Calculated properties

Cu5Rh (R32)
functional: HSE12s+SOC
DOS near E_F (about ±0.2 eV): 0.286 states/eV per atom

MgCaSbCl (R-3m), on the lattice of CaMgAsCl
functional: PET-OMAD-S+D3(BJ) (machine-learned potential)
remark: doubtful: it relaxed to a cell whose proportions differ from the given one's by over 8%
lowest optical phonon frequency at Γ (imaginary shown as negative): 76.83 cm-1

B2AsP (P-4m2)
functional: GW (G0W0 from r²SCAN)
computed bandgap: 1.90 eV

Ba2Te2SeS (P1), +2.4% biaxial strain in the (001) plane
functional: DSH+SOC
computed bandgap: 1.69 eV

InScGaAl2N5 (Cm)
functional: PBEsol
electron effective mass m*: 0.30 mₑ

ordered In0.4Al0.6As (I-4m2), at 3 GPa
functional: r²SCANh
computed direct band gap: 2.132 eV

RuW2N (P-6m2)
functional: r2SCAN
average volume per atom: 12.5 A^3/atom

NbLaO4 (P2/c)
functional: PBEsol
average volume per atom: 13.5 A^3/atom
experiment: NbLaO4 (C2/c): volume 13.95 Å³/atom (diffraction)

KBrF2 (R-3m)
functional: HSE06
computed direct band gap: 4.433 eV

NiCuPt10 (Imm2)
functional: PBEsol
computed bandgap: 0.00 eV

HgSe (Pnma)
functional: r²SCANh
computed direct band gap: 0.907 eV
experiment: HgSe (F-43m): band gap 0.0 eV (zero-gap material)

InPd (R-3m)
functional: HSEsol
DOS near E_F (about ±0.4 eV): 0.269 states/eV per atom

hcp Ar (P63/mmc), at 4 GPa
functional: r²SCAN+D3(BJ)
remark: without LO-TO splitting
maximum zone-center phonon frequency (no LO-TO splitting): 165 cm-1

RuB (P-6m2), +3.6% biaxial strain in the (11-20) plane
functional: PBEsol
DOS near E_F (about ±0.2 eV): 0.290 states/eV per atom
average band velocity magnitude at E_F: 6.274 10⁵ m/s
E(ε) − E(0): 54.12 meV atom⁻¹
mean biaxial stress (tension positive): 23.03 GPa

HfTi2GeO8 (Imm2)
functional: DD-r²SCANH
computed bandgap: 3.64 eV

TiHfMg2O6 (R3), -1.5% uniaxial strain along [0001]
functional: PBEsol
static dielectric constant ε_0: 21.8

Cd4SSe2Te (P2/m)
functional: HSE06
remark: without LO-TO splitting
maximum zone-center phonon frequency (no LO-TO splitting): 178 cm-1

TaGe (I41/amd)
functional: MS2
remark: doubtful: it includes the strain energy of another functional's geometry
ΔE_f: -0.04 eV/atom

VMoSiGe3 (Cm)
functional: PET-OMat-S (machine-learned potential)
incompressibility: 151 GPa

Mg4SSe2Te (P-4m2)
functional: PBEsol
ΔE_f: -1.15 eV/atom

Pt6MoMg (P4/mmm)
functional: TPSS
remark: doubtful: it includes the strain energy of another functional's geometry
ΔE_f: -0.44 eV/atom

FeLiF6 (R-3), +3.6% shear strain between [0001] and [11-20]
functional: HSE06
mean nearest-neighbour distance: 1.774 Å
distance from fluorine to the closest atom in its first coordination shell: 1.739 Å
longest center-to-vertex distance in the F coordination polyhedron: 1.740 Å

quaternary Heusler SnNiCoMn, -0.5% biaxial strain in the (001) plane
functional: MACE-MPA-0 (machine-learned potential)
lowest optical phonon frequency at Γ (imaginary shown as negative): 169.2 cm-1

KRbLiAs (F-43m)
functional: WC
computed bandgap: 0.00 eV